DFT results

According to r2SCANh, 2H-tungsten(IV) telluride (-1% uniaxial deformation along [0001]) has a theoretical band gap E_g of 1.36 eV. When WTe2 (Pmn21) is measured, the band gap is 0.07 eV (nanostructure, 1 layer, micro-focus laser ARPES at 30-40 K).
According to HISS, Pb4ZnSe2Te3 (R3m) has a theoretical band gap E_g of 1.06 eV.
According to HSE12, BeCl2 (beryllium dichloride) (I-42d, tetragonal) has a theoretical band gap E_g of 8.30 eV.
According to DFT (PBEsol), Hf2Au3 (P4/nmm) has a theoretical band gap E_g of 0.00 eV.
According to SCAN+rVV10, Zn2SnSeS3 (Cm) has a theoretical band gap E_g of 1.79 eV.
At the WC level, ordered AlAs0.25Sb0.75 (P-4m2, tetragonal) (+2% uniaxial deformation along [100]) shows a theoretical band gap E_g of 0.71 eV.
According to RS-DDH, GeClBr (C2/m, monoclinic) (P = 1 GPa) has a theoretical band gap E_g of 3.67 eV.
According to HSE06 hybrid DFT, Hf3N (P6322, hexagonal) has a theoretical band gap E_g of 0.00 eV.
According to HSE06 hybrid DFT, Nb2TaN3 (Amm2, orthorhombic) has a theoretical band gap E_g of 0.00 eV.
At the HSE06 hybrid DFT level, NbZrHfN3 (P63mc, hexagonal) shows a theoretical band gap E_g of 0.00 eV.
At the DFT-LDA level, CaIn2As2 (R-3m) shows a theoretical band gap E_g of 0.00 eV.
At the HISS+SOC level, ordered Cd0.5Mg0.5Se0.25Te0.75 (P3m1, trigonal) ([1-100], [11-20] shear strain component = +4.5%) shows a theoretical band gap E_g of 2.02 eV.